Computed values

When a N substitutional on O in romarchite (SnO) (5% N doping) is calculated with r2SCAN+D3(BJ), the density of states within about 0.4 eV of the Fermi level is 0.075 states/eV per atom.
We ran PBE on a F substitutional on O (site 1 of 8) in SiO2 [P1] (1 of 16 replaced) and found that its substitution energy is 2.74 eV.
We ran PBE on substitutional Mn in α-Fe (1 of 32 replaced) and found that its lattice constant a is 2.830 Å, its mean distance from the doped site to its 8 nearest neighbours is 2.437 Å and its change in volume per atom is -0.059 %.
When a neutral missing N atom (site 2 of 2) in β-Nb2N (27 atoms/cell) is calculated with PBEsol, the density of states within about 0.4 eV of the Fermi level is 0.501 states/eV per atom.
We ran PBE+D3(BJ) on orthorhombic ZnSiN2(100) (5.3 Å thick layer) and found that its ionization energy is 5.34 eV.
When a neutral interstitial F atom in HfZrGe2O8 [C2] (24 atoms/cell) is calculated with PBE, the net spin moment of the cell is 1 μB and the largest spin moment on one atom is 0.296 μB.
When PtCu3(100) [P2/m] (8.4 Å thick layer) is calculated with r2SCAN (remark: doubtful: it includes the strain energy of another functional's geometry), the surface energy is 2.04 J/m².
We ran MACE-MPA-0 (machine-learned potential) on a neutral missing Si atom (site 2 of 2) in HfSi3O8 [C2] (24-atom supercell, referenced to the pure elements) and found that its formation energy is 13.08 eV.
We ran SevenNet-0 (machine-learned potential) on layered hexagonal ScN(11-20) (9.2 Å thick layer) and found that its surface energy is 1.21 J/m².
We ran PET-MAD-S 1.6 (machine-learned potential) on Zn3PbSn2As5P [I212121] and found that its shear modulus (Hill average) is 31.89 GPa, its Young's modulus (Hill average) is 80.96 GPa, its highest zone-centre vibration of the computed cell is 316.2 cm⁻¹ and its energy of mixing from Zn3PbSn2P6 and Zn3PbSn2As6 in the P-4m2 structure is 0.304 meV/atom.
When MgCuO2(001) [I41/amd] (9.1 Å thick layer) is calculated with LDA, the surface energy is 0.62 J/m².
We ran r2SCAN on the (110) surface of zinc-blende GaN [F-43m] (11.3 Å film) and found that its calculated smallest direct gap is 1.797 eV. When bulk GaN (zincblende, F-43m) is measured, the band gap is 3.3 eV (0 K, direct).
We ran SevenNet-0+D3(BJ) (machine-learned potential) on ordered Ga0.5Al0.5Sb [Cm] and found that its formation energy is -0.09 eV per atom.
When Ir(001) (11.5 Å thick layer) is calculated with PBE, the density of states within about 0.2 eV of the Fermi level is 0.927 states/eV per atom.
We ran PBE on willemite-II Si3N4 [I-43d] and found that its formation energy is -0.99 eV per atom. Experiment gives Si3N4 (P63) a formation enthalpy of -828 kJ/mol, or -1.226 eV/atom (powder, 298.15 K, fluorine combustion calorimetry).
We ran PBEsol on the (010) surface of monoclinic NaOH [P21/m] (6.7 Å film) and found that its distance between the film's outermost nuclei is 5.887 Å and its shortest distance between two atoms is 0.982 Å.